With HSEsol, we obtain for CaLa13Zr2 (space group Amm2) (close pair) a mean density of states in a window of roughly ±0.4 eV centred on EF of 1.214 states/eV per atom.
Calculations on a film, in (100) orientation, of CaRuCuSi2 (approximately 8 Å thick, with Mg on the outermost Ca sites) with PBEsol yield a mean density of states in a window of roughly ±0.2 eV centred on EF of 0.637 states/eV per atom.
With PBEsol, we obtain for Zn substituting for Ga (site 1 of 2) in ScGa3Al2N6 (space group P-4m2) (1 in 12) a calculated energy of the lowest unoccupied state relative to the highest occupied state of 0.000 eV.
With optB88-vdW, we obtain for a neutral aluminum-on-indium antisite (AlIn) (site 1 of 2) in In3AlAs4 (space group R-3m) (32-atom host supercell, chemical potentials taken from the elemental phases) (remark: doubtful: it includes the strain energy of another functional's geometry) a defect formation energy of -0.48 eV.
With MACE-MPA-0 (machine-learned potential), we obtain for the (100) surface plane of Sc3Zn7Ga2 (space group C2/m) (4.2 Å thick film) a surface energy γ of 1.02 J/m2.
Calculations on wurtzite-stannite MgCu2SiS4 with r2SCAN+rVV10 yield a calculated max. energy gap near EF of 2.138 eV and a calculated energy of the lowest unoccupied state relative to the highest occupied state of 2.138 eV. Measurements on it find a band gap of 3.2 eV (powder, UV/Vis/NIR diffuse reflectance).
Calculations on MnAl2O4 spinel (space group Fd-3m) with PBEsol (remark: not the ground state) yield an elastic Debye temperature θD of 680.8 K.
Calculations on the (001) surface plane of MgH2OCl2 (space group Pnma) (11.3 Å thick film) with v2-sregTM yield an E_vac − E_CBM of 2.95 eV.